First-principles data

formula; space group; system; theory; remark; volume [Å³/atom]; observed
InAl2P3; P6322, #182; -; DFT (PBEsol); -; 17.6; -
A15 Ta; -; -; r2SCAN-L; -; 18.6; Ta (P-421m): volume 18.41 Å³/atom (diffraction)
Al2CTe; P-4m2; -; mBEEF; -; 18.6; -
InGa3N4; Amm2; +1% biaxial strain in the (001) plane; DFT (r2SCAN); -; 12.6; -
Gd4O4SeS; C2/m; -; DFT (r2SCAN); -; 17.6; -
Y2ZnGa; Amm2; -; r2SCAN+SOC; -; 23.6; -
Au5Y; P-62m, #189; -; DFT (PBEsol); -; 18.4; -
Mo; Im-3m; -; MEAM (force field); -; 15.6; volume 15.59 Å³/atom (diffraction)
GeSiO4; Cmmm; -; DFT (PBEsol); -; 8.6; -
Ga3InPAs3; R3m, #160; uniaxial strain ε = +3% along [1-100]; r2SCAN+rVV10; -; 23.6; -
Ti6P; P-31m, #162; -; hybrid DFT (HSE06); -; 17.5; -
InB3Sb4; R3m, #160; at p = 10 GPa; DFT (r2SCAN); -; 19.2; -
Cu3MoAs2; P-4m2; -; DFT (r2SCAN); -; 14.6; -
GeSc2STe3; R3m, #160; under biaxial strain of +0.5% in the (0001) plane; rVV10; -; 27.3; -
InBiO4; P2/c; -1.5% biaxial strain in the (001) plane; DFT (LDA); -; 12.7; -
Ca3SbBr2Cl; P4/mmm, #123; -; MACE-MPA-0 (machine-learned potential); -; 32.3; -
AlGa2P2N; Imm2, #44; -; MACE-MPA-0 (machine-learned potential); -; 17.0; -
2H-SnS2; P-3m1; -; PET-OMat-S+D3(BJ) (machine-learned potential); -; 22.6; -
LaRu2In2B; P4/mmm; -; BEEF-vdW; -; 19.2; -
Hg2SeS; Cmmm, #65; -; DFT (LDA); -; 27.6; -
ZnBeSe2; R-3m, #166; -; SevenNet-l3i5 (machine-learned potential); -; 16.9; -
ThNa2As2; P-3m1, #164; under biaxial strain of +1.2% in the (11-20) plane; PET-OMat-S (machine-learned potential); -; 27.2; -
As3Se2; R-3m, #166; -; DFT (r2SCAN); doubtful: it relaxed to a cell whose proportions differ from the given one's by over 8%; 23.5; -
Rh2SrP2; P3221, #154; -; HSE12s; -; 18.1; -